Calculated properties

When AlAs (F-43m) is measured, the volume is 22.67 Å³/atom (diffraction). With DFT (PBEsol), we obtain for WZ AlAs an atomic volume of 22.9 Å³ per atom.
Calculations on the barium calcium palladium oxide BaCaPd2O6 in No. 38 with SevenNet-l3i5+D3(BJ) (machine-learned potential) yield an atomic volume of 12.6 Å³ per atom.
With HSE06 hybrid DFT, we obtain for intermetallic CaPt3ZnAl in No. 10 an atomic volume of 17.7 Å³ per atom.
As measured, InS (Pnnm) has a volume of 23.29 Å³/atom (diffraction). Calculations on InS in C2/m with MACE-MPA-0+D3(BJ) (machine-learned potential) yield an atomic volume of 26.5 Å³ per atom.
In experiments on PtS (P42/mmc) at ambient pressure, the volume is 18.36 Å³/atom (diffraction). Calculations on tetragonal PtS (pressurized to 3 GPa) with DFT-LDA yield an atomic volume of 17.5 Å³ per atom.
Calculations on ZrRhPdAu in Pmmm (+1.6% uniaxial strain along [010]) with rev-vdW-DF2 yield an atomic volume of 16.5 Å³ per atom.
With DFT (PBEsol), we obtain for the lanthanum scandium sulfide LaScS2 in No. 123 an atomic volume of 21.4 Å³ per atom.
With r2SCAN meta-GGA, we obtain for BaMgPH in No. 186 (-3% equibiaxial strain in (0001)) an atomic volume of 22.2 Å³ per atom.
Calculations on the barium aluminum vanadium oxide Ba2AlVO6 in No. 225 with DFT (PBEsol) yield an atomic volume of 11.7 Å³ per atom.
Calculations on YRu2GeP in No. 107 with SOGGA yield an atomic volume of 16.1 Å³ per atom.
With HSE12, we obtain for intermetallic Ti4Ta4CrMo in No. 2 (-3.6% equibiaxial strain in (001)) an atomic volume of 16.1 Å³ per atom.
With mBEEF, we obtain for intermetallic MgTaCu2 in No. 123 an atomic volume of 14.7 Å³ per atom.